DFT results

CaRh2GeP(100) surface (I4mm), 6.0-Å-thick slab by r2SCAN+D3(BJ) → calculated electronic band gap 0.00 eV
Ti2Nb3Ru5, (100) film, about 13 Å thick ({211} on the underlying cubic axes) by HISS → calculated electronic band gap 0.00 eV
Ag3Te2 (P-421m) by HSE03 → calculated electronic band gap 0.00 eV
intermetallic BaMg2AgGa(100) surface (I4mm), 7.0-Å-thick slab by r²SCAN → calculated electronic band gap 0.00 eV
intermetallic FePt3Ni4(010) surface (Immm), 7.5-Å-thick slab by r2SCAN+rVV10 → calculated electronic band gap 0.00 eV
CsRbOsO4 (I-4) by HSE → calculated electronic band gap 2.64 eV
intermetallic AgPdPb8 (C222) by OFR2 → calculated electronic band gap 0.00 eV
ScPt2Zn (I-4m2), (100) surface, 7.6 Å film by HSEsol → calculated electronic band gap 0.00 eV
intermetallic Ti2Ni(101) surface (I4/mmm), 14.2-Å-thick slab by HSE → calculated electronic band gap 0.00 eV
ordered Cd0.25Hg0.75Se0.5S0.5 (Cmm2) by PBE0-1/3 → calculated electronic band gap 1.64 eV
HfPt2S2Se4 (C2/m), free-standing 2D crystal, 2-layer slab by HISS+SOC (remark: doubtful: the cells may differ in a second way, such as a distortion that only some of them made, so their differences needn't come from the stated change) → calculated electronic band gap 1.81 eV
WAlO4 (tungsten aluminum oxide) (Cmmm), (100) surface plane, 12.7-Å-thick slab by HSE → calculated electronic band gap 0.00 eV
GeSe2 (Fdd2) by GGA-PBEsol → calculated electronic band gap 1.31 eV [expt.: GeSe2 (amorphous, glass): optical gap 2.24 eV (approximate)]
CdSiN2(010) surface (Pna21), 16.7-Å-thick slab by HISS → calculated electronic band gap 3.37 eV
SrAgO2 (strontium silver oxide) (C2/m) by GGA-PBEsol → calculated electronic band gap 0.67 eV
AlSiCN(11-20) surface (P3m1), 6.2-Å-thick slab by HSE → calculated electronic band gap 3.10 eV
ordered Ba1.5Sr0.5HfSe4 (Pm) by BEEF-vdW → calculated electronic band gap 2.25 eV
MgFe6Ge6 (magnesium iron germanide) (P6/mmm) by PBEsol+DMFT → calculated electronic band gap 0.00 eV
ordered Ba0.5Sr0.5CuSi, slab model of the (11-20) surface, ~8 Å thick, outermost Ba replaced by Cs by HSE → calculated electronic band gap 0.00 eV
hexagonal Gd2O2S(11-20) surface, 7.6-Å-thick slab by HSE → calculated electronic band gap 3.40 eV [expt.: bulk Gd2O2S (P-3m1): optical gap 4.6 eV (roughly, at an unstated temperature)]
Sc3PdO (scandium palladium oxide) (I4/mcm) by HSE → calculated electronic band gap 0.00 eV
CdCl2-type CdBr2 (R-3m), free-standing 2D crystal, 3-layer slab by HSE06@PBE → calculated electronic band gap 4.08 eV [expt.: bulk CdBr2 (R-3m): band gap 4.47 eV]
intermetallic Ta2Ni5(010) surface (Ibam), 10.9-Å-thick slab by DFT-LDA → calculated electronic band gap 0.00 eV
Al2B4N5P (R3), free-standing 2D crystal, 2-layer slab by HSE06+D3 → calculated electronic band gap 2.03 eV